We ran HSE06@PBE on Hf₄SnZrO₁₂ (I222) and found that its calculated band gap is 5.59 eV.

We ran DFT (r2SCAN) on ZnHgBeTe₃(010) (Cm) (t_film = 6.4 Å) and found that its calculated band gap is 1.81 eV.

Experiment gives bulk Ba2PbO4 (tetragonal, I4/mmm) a band gap of 1.7 eV (powder). When the (001) surface of Ruddlesden-Popper Ba2PbO4 (I4/mmm) (13.4 Å film) is calculated with DFT (PBE), the calculated band gap is 1.41 eV.

When SnS2 (P-3m1) is measured, the band gap is 2.27 eV (monolayer). We ran PBE+D3(BJ) on a 2D slab of 2H-SnS₂ (P3̄m1) (1-layer) and found that its calculated band gap is 1.57 eV.